- rhombohedral Al3GaO6 (R3, #146), Sn_{Al} (site 2 of 3), 1 of 12 replaced: GGA-PBE calculated largest energy gap near the Fermi level 3.204 eV, calculated energy of the lowest unoccupied state relative to the highest occupied state 0.000 eV; vs measured: Al3GaO6 (alloy, R-3c): band gap 7.88 eV (film, XPS energy-loss onset)
- beta-Ge3N4 (P63/m), (0001) surface, 4.6 Å film: PBE0@PBE calculated direct gap Eg,dir 2.263 eV
- wurtzite InSb (P63mc), (11-20) surface, 6.9 Å film: r²SCAN CBM depth below vacuum 4.20 eV; vs measured: InSb (cubic, F-43m): electron affinity 4.59 eV
- trigonal Ga2AlP2As (P3m1, #156), neutral Ga_{i}, 24-atom simulation cell, with respect to the elemental phases: PET-OMat-S+D3(BJ) (machine-learned potential) formation enthalpy 2.93 eV
- rhombohedral GeSi3C3Sn(11-20) slab (R3m, #160), 5.0 Å thick layer: DFT-LDA (remark: doubtful: it includes the strain energy of another functional's geometry) γ_surf 1.50 J/m²
- hexagonal PdCo2 (P6_3/mmc, #194): GGA-PBE net magnetic moment μ 1.35 μ_B/atom
- trigonal IrPtO4 (P-3m1, #164), neutral V_{O} (next to 3 Pt), 24-atom simulation cell, with respect to the elemental phases: SevenNet-0 (machine-learned potential) (remark: doubtful: it includes the strain energy of another functional's geometry) formation enthalpy 2.69 eV
- Hf3ZrO8 (I-42m): HSE06@PBE calculated largest energy gap near the Fermi level 6.408 eV, calculated energy of the lowest unoccupied state relative to the highest occupied state 6.408 eV
- HfZrN2O (Cm), neutral N vacancy (site 4 of 6), 30-atom cell, from the pure elements: DFT-LDA (remark: doubtful: it includes the strain energy of another functional's geometry) formation enthalpy 4.48 eV
- triclinic TiHfTaNbO8 (P-1, #2): SevenNet-0 (machine-learned potential) Voigt–Reuss–Hill shear modulus 65.22 GPa, Hill-averaged Young's modulus 176.1 GPa, ω_max(Γ) of the simulation cell 593.8 cm⁻¹, Poisson's ratio νH in the Hill approximation 0.350, aggregate compressional wave velocity VP 6.253 km/s, isotropic aggregate VS 3.006 km/s
- BaSrCa8 (P4/m), (110) surface, 6.2 Å film: PET-OMAD-S (machine-learned potential) γ_surf 0.49 J/m²
- monoclinic Ta2PdS6 (C2/m, #12), two-dimensional crystal, 2-layer: rev-vdW-DF2 work function φ 5.68 eV